Computed values

formula  space group  case  method  remark  result  experiment
hcp Cu  P63/mmc  -  PBE  -  volume 11.9 Å³ per atom  Cu (Fm-3m): volume = 11.83 Å³/atom (diffraction)
cubic K2SiF6  Fm-3m  -1.6% uniaxial strain along [001]  PBE  -  density 2.611 g/cm³; mean distance to the nearest neighbour 1.988 Å; shortest distance from Si to its first shell of neighbours 1.717 Å; longest distance from Si to its first shell of neighbours 1.722 Å; mean transverse strain 0.500 %  unstrained K2SiF6 (hieratite, Fm-3m): density = 2.665 g/cm³ (synthetic)
CrLiCs₃O₄  #15  -  PBE+U  -  largest spin moment on one atom 2.160 μB  -
SnTiBa₂O₆  #123  -0.8% biaxial strain parallel to (100)  PBE  doubtful  electron effective mass 0.70 electron masses  -